Computed values

SevenNet-l3i5 (machine-learned potential) run on Ba2TiTaO6 (#123) (remark: without LO-TO splitting) finished: top zone-centre optical mode = 552 cm⁻¹
DFT-PBE run on MgHgZn2O4 (P3m1), +2.25% shear strain between [0001] and [1-100] finished: strain energy = 0.420 meV per atom, shear stress = 0.439 GPa
DFT-r2SCAN run on L12 PtNi3 finished: near-EF spin polarization = -76.81 %, maximum atom-resolved spin moment = 0.827 Bohr magnetons
DFT-PBE run on Cr3Re3C (#227) finished: maximum atom-resolved spin moment = 0.000 Bohr magnetons
DFT-PBE run on Sr4Bi2O (#139) (remark: without LO-TO splitting) finished: top zone-centre optical mode = 264 cm⁻¹
MACE-MPA-0 (machine-learned potential) run on Cs2AuInCl6 (#31) finished: ΔEf = -1.36 eV/atom
DFT-PBEsol run on TiV2NbO8 (#6), -1% equibiaxial strain in (010) finished: net magnetic moment μ = 0.24 Bohr magnetons per atom
PET-OMAD-S (machine-learned potential) run on ScGa2AlN4 (Cmmm) finished: ΔEf = -0.93 eV/atom
DFT-r2SCAN run on MnCoSb2As2 (Pm), at 16 GPa finished: N(E) within ~0.2 eV of EF = 0.423 states/eV per atom, near-EF spin polarization = -51.74 %, maximum atom-resolved spin moment = 2.014 Bohr magnetons
EAM (force field) run on FeCoPdNi (#47) finished: bulk modulus = 155 GPa
rev-vdW-DF2 run on ordered GeS0.25Se0.75 (#6) (remark: doubtful) finished: hole effective mass mh* harmonically averaged over directions = 0.481 m_e
revPBE run on SnSeTe, sheet finished: N(E) within ~0.2 eV of EF = 0.349 states/eV per atom
DFT-r2SCAN run on LiNbO3-type nickel titanium oxide, +2% equibiaxial strain in (0001) finished: volume = 10.2 Å^3/atom [experiment: unstrained NiTiO3 (R-3): volume 10.08 Å³/atom (diffraction)]
DFT-PBEsol run on BiGe2SbS5, sheet, both in-plane lattice constants changed by +1.5% (remark: doubtful) finished: electron affinity (EA) = 5.23 eV
PET-OMat-S (machine-learned potential) run on Pt3Hg3Ga2 (Pmm2) (remark: doubtful: it relaxed to a cell whose proportions differ from the given one's by over 8%; without LO-TO splitting) finished: top zone-centre optical mode = 253 cm⁻¹
MACE-MPA-0 (machine-learned potential) run on Os2Ge3 (#116) finished: volume = 15.7 Å^3/atom [experiment: volume 15.02 Å³/atom (diffraction)]
SCAN run on ordered Ge0.5Sn2.5N4 (#216), uniaxial [001] strain of -3% (remark: doubtful) finished: hole effective mass mh* harmonically averaged over directions = 0.747 m_e
DFT-PBEsol run on ordered Sn0.2Si0.3Ge0.5 (#119) finished: unit-cell parameter a = 4.071 Å, c lattice constant = 28.88 Å, density = 4.753 g/cm³, mean nearest-neighbour distance = 2.478 Å
DFT-PBE run on BiMn2ScO6 (R3) finished: ΔEf = -1.98 eV/atom
DFT-PBE run on NiP (P63/mmc), on the lattice of NiAs finished: N(E) within ~0.2 eV of EF = 0.678 states/eV per atom, avg. Fermi velocity vF = 4.466 10⁵ m/s, maximum atom-resolved spin moment = 0.000 Bohr magnetons
GFN1-xTB (tight binding) run on B3AlN2As2 (#156) finished: N(E) within ~0.2 eV of EF = 0.052 states/eV per atom, elastic stiffness coefficient c11 = 127.7 GPa, elastic stiffness coefficient c12 = 283.9 GPa, elastic stiffness coefficient c13 = 68.06 GPa, elastic stiffness coefficient c33 = 422.6 GPa, elastic stiffness coefficient c44 = 53.38 GPa
MACE-MPA-0 (machine-learned potential) run on RhCo3 (Cmmm) (remark: without LO-TO splitting) finished: top zone-centre optical mode = 242 cm⁻¹
DFT-PBE run on InAlO3 (#161) finished: ΔEf = -2.19 eV/atom
DFT-PBEsol run on K4PbI6 (Pbam), +2% uniaxial strain along [001] finished: longest center-to-vertex distance in the Pb coordination polyhedron = 3.220 Å, ⟨ε⊥⟩ = -0.489 %